At the r2SCAN level, cotunnite-type O2Zr shows a mean atomic volume of 10 Å³ per atom. Experiment gives O2Zr (P21/c) a volume of 11.73 Å³/atom (298 K, diffraction).
At the MACE-MPA-0 (machine-learned potential) level, Ni3Cu3Sn2 (space group Pmm2) (+0.5% biaxial strain in the (001) plane) shows a mean atomic volume of 14 Å³ per atom.
At the PW91 level, LuBa2Cu3O6 (space group P4/mmm) (+1.6% uniaxial strain along [001]) shows a mean atomic volume of 15 Å³ per atom. When unstrained LuBa2Cu3O6 (P4/mmm) is measured, the volume is 14.55 Å³/atom (diffraction).
At the LDA level, MnSe (space group Pmc2_1) (uniaxial strain ∥ [100]: -2%) shows a mean atomic volume of 21 Å³ per atom. Measurements on unstrained MnSe (P63mc) find a volume of 24.70 Å³/atom (diffraction).
According to optB86b-vdW, rock-salt RbF (space group Fm-3m) has a mean atomic volume of 22 Å³ per atom. Measurements on it find a volume of 22.43 Å³/atom (diffraction).
According to PET-OMat-S (machine-learned potential), Cs2PbCdBr6 (space group P4/mmm) has a mean atomic volume of 40 Å³ per atom.
At the r2SCAN level, GePd6Si2 (space group P-6) (uniaxial strain ∥ [0001]: +2%) shows a mean atomic volume of 15 Å³ per atom.
At the revTPSS level, tetragonal BMo shows a mean atomic volume of 10 Å³ per atom. Experimentally, it has a volume of 10.23 Å³/atom (diffraction).
According to BLYP, Al3As2Ga3P4 (space group Pmm2) has a mean atomic volume of 23 Å³ per atom.
According to PET-OMAD-S (machine-learned potential), ordered Ga0.75Al0.25As (space group Pmm2) has a mean atomic volume of 23 Å³ per atom.
At the PET-OMAD-S (machine-learned potential) level, MoPt2Si3 (space group Pmc21) (-0.5% uniaxial strain along [001]) shows a mean atomic volume of 14 Å³ per atom. In the lab, unstrained MoPt2Si3 (Pmc21) shows a volume of 14.57 Å³/atom (293 K, diffraction).
According to PBE+D3(BJ), GaSbS3 (space group C2/m) has a mean atomic volume of 23 Å³ per atom.
At the CHGNet 0.3.0 (machine-learned potential) level, cubic perovskite O3PbSn (space group Pm-3m) (uniaxial strain ∥ [001]: -1%) shows a mean atomic volume of 14 Å³ per atom. Experiment gives unstrained O3PbSn (Fd-3m) a volume of 15.39 Å³/atom (diffraction).
At the PET-MAD-S 1.6 (machine-learned potential) level, Y2CdSe4 (space group P3m1) (at 1.5 GPa) shows a mean atomic volume of 33 Å³ per atom.
At the GFN1-xTB (tight binding) level, SnPt3SSe7 (space group P3m1) (+0.8% biaxial strain in the (0001) plane) shows a mean atomic volume of 19 Å³ per atom.
At the GFN1-xTB (tight binding) level, h-BN (space group P63/mmc) (+1.2% uniaxial strain along [11-20]) shows a mean atomic volume of 9 Å³ per atom. Experiment gives unstrained BN (P63/mmc) a volume of 9.04 Å³/atom (diffraction).
At the SevenNet-0 (machine-learned potential) level, Ta6GeSi (space group Pm-3) (+1% biaxial strain in the (110) plane) shows a mean atomic volume of 17 Å³ per atom.
At the PBEsol level, PdPtTe4 (space group P2/m) shows a mean atomic volume of 24 Å³ per atom.
According to PET-OMat-S (machine-learned potential), GeP2Te4 (space group I-4m2) (at a pressure of 4 GPa) has a mean atomic volume of 25 Å³ per atom.
According to PET-OMat-S+D3(BJ) (machine-learned potential), SbScSe3 (space group Pnma) has a mean atomic volume of 23 Å³ per atom.
At the PET-OMat-S (machine-learned potential) level, N5NbTi3Zr (space group I4mm) shows a mean atomic volume of 11 Å³ per atom.
According to PBE, marcasite-type OsP2 (space group Pnnm) has a mean atomic volume of 15 Å³ per atom. In experiments on OsP2 (Pnnm), the volume is 14.45 Å³/atom (120 K, diffraction).
At the optB88-vdW level, Hf2Se5TeZr (space group Cm) (ε_biax = +1.5% in the (100) plane) shows a mean atomic volume of 27 Å³ per atom.
According to r2SCAN, Ba2O9SrTi3 (space group P4/mmm) has a mean atomic volume of 12 Å³ per atom.